Computed values

We ran HSE on FrCs₃Br₄ (Cmmm) and found that its computed bandgap is 5.3 eV. We ran HSE on VMo (P4/mmm) (3 + 3 superlattice) and found that its volume per atom is 14 Å^3/atom. We ran GFN1-xTB (tight binding) on Pb5Se4Te (C2/m) (+1.5% uniaxial strain along [001]) and found that its volume per atom is 27 Å^3/atom. As measured, MgTe (P63mc) has a volume of 33.00 Å³/atom (diffraction). We ran GGA-PBEsol on wurtzite MgTe (P6₃mc) and found that its volume per atom is 33 Å^3/atom.